Computed values

Within AM05, monoclinic Cu2HgSiSeTe3 (Cm, monoclinic) (uniaxially strained by -3.6% along [100]) is found to have a strain energy of 6.635 meV/atom and a uniaxial tensile stress (negative in compression) of -2.187 GPa.
orthorhombic ZrTa2C2 (Immm, orthorhombic) was studied in DFT (PBEsol), where its dimensionless electron–phonon coupling λ_el-ph equals 0.292 and its electronic MFP λ_e (T = 300 K) equals 10.20 nm.
Within DFT (PBEsol), orthorhombic Ba2GeSe4 (Ama2, orthorhombic) is found to have a volume per atom of 31.3 Å³/atom. As measured, Ba2GeSe4 (P21/m) has a volume of 30.72 Å³/atom (diffraction).
Within r2SCAN meta-GGA, cubic HfAu2Zn (Fm-3m, cubic) is found to have a volume per atom of 17.5 Å³/atom.
LaNbO4 (P4/nbm) was studied in r2SCAN meta-GGA (remark: without LO-TO splitting), where its ω_max(Γ) equals 787 cm⁻¹. In the lab, LaNbO4 (monoclinic fergusonite, C2/c) shows a highest zone-centre phonon of 803.4 cm⁻¹ (powder, 300 K, Raman spectroscopy).
monoclinic ordered Sn0.5Si0.125Ge0.375 (Cm, monoclinic) was studied in HISS, where its calculated lowest direct bandgap equals 0.323 eV.
Within HSE06 hybrid DFT, rhombohedral In4NPAs2 (R3m, rhombohedral) (+2% strain along the [1-100] axis, no transverse cell relaxation) is found to have a DOS near E_F (about ±0.2 eV) of 0.051 states/eV per atom, a strain energy of 2.987 meV/atom and a uniaxial tensile stress (negative in compression) of 1.926 GPa.
Within HSEsol, tetragonal CoInSn4 (P4/mmm, tetragonal) (constrained to the CoAuSn4 lattice) (remark: doubtful) is found to have a DOS near E_F (about ±0.2 eV) of 0.367 states/eV per atom.
WZ InP (+1.5% shear deformation between [11-20] and [0001]) was studied in DD-PBE0, where its calculated bandgap equals 1.23 eV. As measured, InP (P63mc) has a band gap of 1.42 eV (nanostructure, 300 K, photoluminescence).
Within DFT-LDA, hexagonal Hf2ScN (P63/mmc, hexagonal) (+2.4% strain along the [11-20] axis, no transverse cell relaxation) is found to have a DOS near E_F (about ±0.2 eV) of 1.036 states/eV per atom.
Within BEEF-vdW, phi-AgIn2 (I4/mcm, tetragonal) is found to have a volume per atom of 24.6 Å³/atom. Measurements on it find a volume of 22.17 Å³/atom (diffraction).
rhombohedral LaAlO3 (R-3c) was studied in r2SCAN50+SOC, where its calculated lowest direct bandgap equals 8.582 eV. Measurements on it find a band gap of 5.6 eV (single crystal, optical measurement).
Within r2SCAN meta-GGA, tetragonal Hf2AuCu (P4/mmm, tetragonal) is found to have a DOS near E_F (about ±0.2 eV) of 1.022 states/eV per atom, a Fermi-surface average of v_F of 2.932 10⁵ m/s, a Drude plasma energy ħω_p averaged over directions of 4.176 eV, an in-plane Drude plasma frequency of 4.152 eV, an unscreened plasma frequency along c of 4.224 eV and a direction-averaged ρλ of 10.67 10⁻¹⁶ Ω m².
Within r2SCAN+D3(BJ)-ATM, TaMo8 (I4/mmm) (+0.75% shear strain between [001] and [100]) is found to have a DOS near E_F (about ±0.2 eV) of 0.482 states/eV per atom, a strain energy of 0.283 meV/atom and a shear stress of 0.781 GPa.
Within DFT (PBEsol), orthorhombic Ag2PbSe2Te (Cmc21, orthorhombic) is found to have a DOS near E_F (about ±0.4 eV) of 0.519 states/eV per atom, a G_VRH of 8.45 GPa, an aggregate Young's modulus Y (VRH) of 23.91 GPa, a Poisson's ratio ν_H in the Hill approximation of 0.415, a longitudinal wave velocity of the polycrystalline aggregate of 2.968 km s⁻¹ and a polycrystalline transverse sound velocity of 1.130 km s⁻¹.
monoclinic MgOsO4 (P2/c, monoclinic) was studied in optB86b-vdW, where its DOS near E_F (about ±0.4 eV) equals 0.574 states/eV per atom.
tetragonal Sn4Se5 (I4/m, tetragonal) was studied in DFT (PBEsol), where its bulk elastic modulus equals 46 GPa.
tetragonal Zr5Co (P4/mmm, tetragonal) (+1.5% shear deformation between [100] and [001]) was studied in HSE06 hybrid DFT, where its DOS near E_F (about ±0.2 eV) equals 0.789 states/eV per atom, its strain energy equals 0.713 meV/atom and its shear stress equals 0.762 GPa.
Within r2SCAN meta-GGA, trigonal AgAlSe2 (P3m1, trigonal) (uniaxially strained by +1% along [1-100]) is found to have a strain energy of 0.500 meV/atom and a uniaxial tensile stress (negative in compression) of 0.781 GPa.
Within DFT (PBEsol), Ag2CdSiS4 (Pmn21) (-2.4% biaxial strain in the (010) plane) is found to have a strain energy of 5.754 meV/atom and an average of the two in-plane principal stresses (tension taken as positive) of -1.707 GPa.
cubic AgAu4Sn (F-43m, cubic) was studied in WC, where its volume per atom equals 19.6 Å³/atom.
Within MACE-MPA-0 (machine-learned potential), La2TeH4 (R-3m) is found to have a G_VRH of 39.15 GPa, an aggregate Young's modulus Y (VRH) of 96.38 GPa, a stiffness matrix element C11 of 134.5 GPa, a stiffness matrix element C12 of 35.75 GPa, a stiffness matrix element C13 of 18.75 GPa and a stiffness matrix element C33 of 123.9 GPa.
monoclinic TiTa4Mo (C2/m, monoclinic) (uniaxially strained by +1.5% along [100]) was studied in EAM (force field) (remark: without LO-TO splitting), where its ω_max(Γ) equals 239 cm⁻¹.
monoclinic ordered Rb0.5K0.5O (C2/c, monoclinic) (+2.25% strain along the [001] axis, no transverse cell relaxation) was studied in HSE06 hybrid DFT, where its calculated bandgap equals 3.58 eV.